Calculated properties

PBE run on Be3Re (P63/mmc) finished: volume = 9.7 Å³/atom
r2SCAN+rVV10 run on KTl4AgS3 (Cm) finished: volume = 28.7 Å³/atom
r2SCAN+rVV10 run on Ag5Li7S6 (P1) finished: volume = 17.2 Å³/atom
r2SCAN run on B2Rh5Sc2Si (P4/mbm) finished: volume = 12.9 Å³/atom
r2SCAN+U run on Cr2MnO8 (P-1) finished: volume = 13.6 Å³/atom
PBE run on double perovskite La2NiO6Os finished: volume = 12.7 Å³/atom
r2SCAN+D4 run on Cl4H5P (Cc) finished: volume = 16.9 Å³/atom
r2SCAN run on In2Te3 (indium(III) telluride) (Imm2) finished: volume = 37.4 Å³/atom [experimental value: In2Te3 (F-43m): volume = 35.18 Å³/atom (diffraction)]
r2SCAN run on Bi2Ir (Pbcn) finished: volume = 25.8 Å³/atom
r2SCAN run on wurtz-stannite Ag2CdGeS4 finished: volume = 23.0 Å³/atom
r2SCAN+rVV10 run on BiI3Se2Sn2 (Cmc21) finished: volume = 33.6 Å³/atom
r2SCAN+rVV10 run on Cs2CuPdBr5 (P4/mmm) finished: volume = 30.8 Å³/atom
HSE06 run on K2As (P42/mnm) finished: volume = 37.9 Å³/atom
r2SCAN run on Co9Ga3Ge2Nb5 (R3m) finished: volume = 13.4 Å³/atom
r2SCAN+rVV10 run on Co(OH)2 (cobalt hydroxide) (P212121) finished: volume = 10.0 Å³/atom
r2SCAN run on MgCoRuSb (F-43m) finished: volume = 14.8 Å³/atom